Calculated properties

formula  space group  case  theory  remark  result  experiment
Ge2SiSe4  P21/c, #14  temp. 300 K  r2SCAN+rVV10  -  cubic forces at classical thermal displacements percent of harmonic 18; four phonon percent of heat carrying phonons scattering 9; tunnelling percent of conductivity 23  -
TeSe3O9  Cc, #9  -  r2SCAN  -  static dielectric constant 12.8  -
Bi4Mg5Sr  P-3m1, #164  temp. 300 K  r2SCAN+rVV10  -  lattice thermal conductivity (a) 1.3 W/(m K); lattice thermal conductivity (b) 1.3 W/(m K); lattice thermal conductivity (c) 1.3 W/(m K)  -
BiInNi2Zr2  I-42d, #122  temp. 600 K  r2SCAN  -  frequency below which heat is carried (50%) 63 cm-1; frequency below which heat is carried (90%) 131 cm-1  -
CoSi3P3  P21, #4  -  r2SCAN + SOC  The undoped crystal's own electrons and holes change the coefficient by 10 μV/K or more up to 10¹⁸ per cm³ at 900 K, and the second set's often at heavier doping and lower temperature too. Those values hang on the gap, and on giving electrons and holes the same relaxation time. r2SCAN usually makes a gap too narrow. HSE06 gives these bands a gap of 1.87 eV  undoped carriers of each sign (900 K) 7.8e+16 per cm³  -
BiLuO4  C2/c, #15  temp. 600 K  r2SCAN  -  frequency below which heat is carried in 100 nm grains (50%) 70 cm-1; frequency below which heat is carried in 100 nm grains (90%) 358 cm-1  -
ordered In0.5Ga0.5N  Pmc21, #26  temp. 300 K  r2SCAN  -  lattice thermal conductivity 73 W/(m K); isotopically pure lattice thermal conductivity 77 W/(m K); lattice thermal conductivity in 100 nm grains 25 W/(m K); lattice thermal diffusivity 32 mm²/s; isochoric heat capacity 2.31 MJ/(m³ K); heat capacity weighted anharmonic linewidth percent of frequency 0.27  -
caesium silver antimony chloride double perovskite  Fm-3m, #225  -  r2SCAN+rVV10  without LO-TO splitting  highest zone-center phonon frequency 279 cm-1  highest zone-centre phonon 288 cm⁻¹ (powder, Raman)